According to r2SCAN+D3(BJ), ZrTe3 [P21/m] has a volume of 29.4 Å^3/atom. In experiments on it, the volume is 28.95 Å³/atom (293 K, diffraction). At the PET-OMat-S (machine-learned potential) level, orthorhombic AgRh3Pt5 [Fmm2] shows a volume of 15.3 Å^3/atom. At the SevenNet-l3i5 (machine-learned potential) level, orthorhombic ordered Ba0.75Sr0.25O2 [Fmmm] shows a volume of 18.0 Å^3/atom. At the rev-vdW-DF2 level, ZrNbSn2Te7Se [Pm] shows a volume of 30.5 Å^3/atom. According to DFT-PBEsol, orthorhombic Cu2HgSnSe4 [Amm2] has a volume of 24.4 Å^3/atom. As measured, Cu2HgSnSe4 (I-42m) has a volume of 24.25 Å³/atom (diffraction). At the SevenNet-l3i5 (machine-learned potential) level, monoclinic Nb3Ni5Sb5 [C2] shows a volume of 20.1 Å^3/atom. According to DFT-r2SCAN, monoclinic Ta2Ti4SnPb [C2] has a volume of 18.4 Å^3/atom. According to DFT-HSE06, orthorhombic Mg2HgS3 [Fdd2] has a volume of 23.7 Å^3/atom. According to rev-vdW-DF2, monoclinic Sn2Ge2SeTe3 [Pm] has a volume of 28.8 Å^3/atom. At the r2SCAN+rVV10 level, orthorhombic Ga2BN2P [Imm2] shows a volume of 11.6 Å^3/atom. According to DFT (LDA), trigonal SrPbZn2O2S2 [P3m1] has a volume of 18.4 Å^3/atom. According to SevenNet-l3i5 (machine-learned potential), rhombohedral Rh2Co3 [R-3m] has a volume of 12.2 Å^3/atom. According to PET-OMAD-S (machine-learned potential), In2GaAsSb2 [F222] has a volume of 23.9 Å^3/atom. According to PBEsol0+SOC, monoclinic RbTlIn2I4 [P2/m] has a volume of 42.7 Å^3/atom. According to HISS, monoclinic Sc2Al4As5Se [C2] has a volume of 19.1 Å^3/atom. At the rVV10 level, Sn4PtS9Se [Cm] shows a volume of 23.2 Å^3/atom. According to DFT-HSE06, orthorhombic TlI3 (thallous triiodide) [Pnma] has a volume of 43.3 Å^3/atom. At the MACE-MPA-0+D3(BJ) (machine-learned potential) level, rhombohedral Sn3PtS8 [R-3m] shows a volume of 21.7 Å^3/atom. At the MACE-MPA-0+D3(BJ) (machine-learned potential) level, ZnSnO3 [Pnc2] shows a volume of 11.3 Å^3/atom. According to DFT-PBEsol, Hf4TaN4 [I4/m] has a volume of 12.3 Å^3/atom. At the DFT-PBEsol level, cubic Ta3V [Fm-3m] shows a volume of 16.6 Å^3/atom. At the DFT-PBEsol level, ZrIn2 [I41/amd] shows a volume of 21.5 Å^3/atom. At the DFT-r2SCAN level, Nb2CN [Imm2] shows a volume of 11.2 Å^3/atom. According to DFT-PBEsol, BaTiP2O8 [P-3] has a volume of 13.4 Å^3/atom. According to DFT-PBEsol, monoclinic CoPdB2 [P21/c] has a volume of 8.9 Å^3/atom. According to PET-MAD-S 1.6 (machine-learned potential), monoclinic TaNb2W8 [C2/m] has a volume of 16.5 Å^3/atom. According to rVV10, tetragonal HfTaTe [P4/nmm] has a volume of 23.7 Å^3/atom. According to r2SCAN+D3(BJ), monoclinic SbSe2 [C2/m] has a volume of 27.4 Å^3/atom. At the PET-MAD-S 1.6 (machine-learned potential) level, Ru3OsTe4Se4 [C2/m] shows a volume of 21.1 Å^3/atom. At the Stillinger-Weber (force field) level, monoclinic ordered HgS0.6Se0.4 [C2] shows a volume of 26.3 Å^3/atom. According to DFT-r2SCAN, monoclinic Nb2TaV2Al [C2/m] has a volume of 16.2 Å^3/atom. According to DFT-PBEsol, Ba4Li3AgHf2S10 [P1] has a volume of 22.7 Å^3/atom.